Computed values

tetragonal K2MoOCl5 (#107); hybrid DFT (HSE06); theoretical E_gap 2.62 eV
rhombohedral Ta3Tl2S6 (#155); DFT (PBEsol); atomic volume 21.0 Å³ per atom
TiSn2PtSe8 (P2/m); rev-vdW-DF2 (remark: doubtful: it relaxed to a cell whose proportions differ from the given one's by over 8%); atomic volume 24.1 Å³ per atom
tetragonal CaPbTe2 (#123), in the unit cell of CaSnTe2; DFT (r2SCAN); CBM effective mass 0.15 m₀
orthorhombic Cs3TaO4 (#44); hybrid DFT (HSE06); formation energy per atom -2.27 eV per atom
orthorhombic Ca4NiCo3 (#25); PET-OMat-S (machine-learned potential) (remark: without LO-TO splitting); ω_max(Γ) 337 1/cm
rhombohedral Cd5Be2S6Se (#160); PET-OMat-S+D3(BJ) (machine-learned potential); arithmetic mean of the Voigt and Reuss shear moduli 18.73 GPa; E_Hill 51.05 GPa; c11 81.23 GPa; c12 45.73 GPa; c13 46.83 GPa; c33 129.1 GPa
monoclinic Au2Te2Se (#12); revTPSS (remark: doubtful: the cells may differ in a second way, such as a distortion that only some of them made, so their differences needn't come from the stated change); near-Fermi-level density of states (DOS, window half-width ≈ 0.2 eV) 0.491 states/eV per atom
rhombohedral Mn2CrGeS6 (#146), +3% [0001] uniaxial strain; DFT (r2SCAN); near-Fermi-level density of states (DOS, window half-width ≈ 0.2 eV) 0.200 states/eV per atom; spin polarization P close to the Fermi level 48.54 %; largest on-site spin moment 3.632 μB
trigonal CsAgPtF6 (#149); DFT (r2SCAN); theoretical direct band gap 2.479 eV
trigonal Zn2InSb2 (#164); MACE-MPA-0 (machine-learned potential); bulk elastic modulus 40 GPa
WFe3Ni4 (I4/mmm); DFT (PBEsol); crystallographic density Dx 10.93 g/cm^3; average nearest-neighbor distance 2.471 Å; a 3.494 Å; c-axis length 14.58 Å; mean Fe-site bond distance (CN = 12) 2.502 Å
triclinic C6H14F2N2O10Sn2 (#2); TASK (remark: doubtful); direction-averaged hole mass mh (harmonic mean) 2.816 m₀
monoclinic CaTaO2 (#12); hybrid DFT (HSE06); near-Fermi-level density of states (DOS, window half-width ≈ 0.2 eV) 0.185 states/eV per atom; average vF 8.463 10⁵ m/s
Ag2SbGaSe4 (Fmm2); DFT (r2SCAN); atomic volume 26.4 Å³ per atom
hexagonal NpN (#194); hybrid DFT (HSE06); net spin moment 2.00 μB/atom [measured: NpN (NaCl type, Fm-3m): saturation moment per atom = 0.7 μB (extrapolated to 0 K)]
β-O (#166); r2SCAN+D3(BJ); crystallographic density Dx 1.529 g/cm^3; average nearest-neighbor distance 1.205 Å [measured: density = 1.495 g/cm³ (β, crystallographic)]
ZrWSe2Te2 (P-3m1); rev-vdW-DF2; formation energy per atom -0.48 eV per atom
Zn4S3Se (P-4m2); DFT (r2SCAN); bulk elastic modulus 76 GPa
CaNi3CuB (P6/mmm); SevenNet-0 (machine-learned potential); frequency of the lowest Γ-point optical mode (negative values denote imaginary frequencies) 73.19 1/cm
NiWO4 (P2/c), at 6 GPa; DFT (r2SCAN); net spin moment 0.33 μB/atom
trigonal Ga7AlTeSe7 (#156), +0.5% [1-100] uniaxial strain; BEEF-vdW; theoretical E_gap 0.66 eV
monoclinic NO2 (#14); rev-vdW-DF2; atomic volume 12.8 Å³ per atom [measured: volume = 13.54 Å³/atom (228 K, diffraction)]
orthorhombic InS (#58); DFT (r2SCAN); a 4.702 Å; b-axis length 10.67 Å; c-axis length 3.963 Å; crystallographic density Dx 4.908 g/cm^3; average nearest-neighbor distance 2.525 Å; minimum first-shell distance around S 2.525 Å [measured: a = 4.443, b = 10.642, c = 3.94 Å (diffraction, on the paper's own axes), density = 5.18 g/cm³]
BaSrSc4O8 (P-31m); DFT (PBEsol); arithmetic mean of the Voigt and Reuss shear moduli 11.70 GPa; E_Hill 33.57 GPa; c11 113.6 GPa; c12 110.7 GPa; c13 55.56 GPa
orthorhombic Mg2Pb3S3Se2 (#44), ε_biax = +2% in the (001) plane; DFT (r2SCAN); direction-averaged hole mass mh (harmonic mean) 0.292 m₀; elastic strain energy 6.430 meV atom⁻¹; average in-plane normal stress (+ tensile, − compressive) 2.091 GPa
trigonal Sn2TeS6 (#162); MACE-MPA-0+D3(BJ) (machine-learned potential); formation energy per atom -0.38 eV per atom
rhombohedral V2Mn3Co (#166); SevenNet-0 (machine-learned potential); frequency of the lowest Γ-point optical mode (negative values denote imaginary frequencies) 54.90 1/cm
rhombohedral LiClF6 (#148); hybrid DFT (HSE06); theoretical E_gap 4.47 eV
trigonal CsWSO6 (#149); mBEEF; theoretical E_gap 0.00 eV
monoclinic C2H9N11O8 (#15), at 2 GPa; vdW-DF3-opt2; atomic volume 8.4 Å³ per atom [measured: C2H9N11O8 (C2/c) at ambient pressure: volume = 9.38 Å³/atom (250 K, diffraction)]
orthorhombic Sr4SeTe3 (#65), uniaxial ε_[100] = +2.4%, ε⊥ = 0; GLLB-SC (remark: doubtful); CBM effective mass 0.39 m₀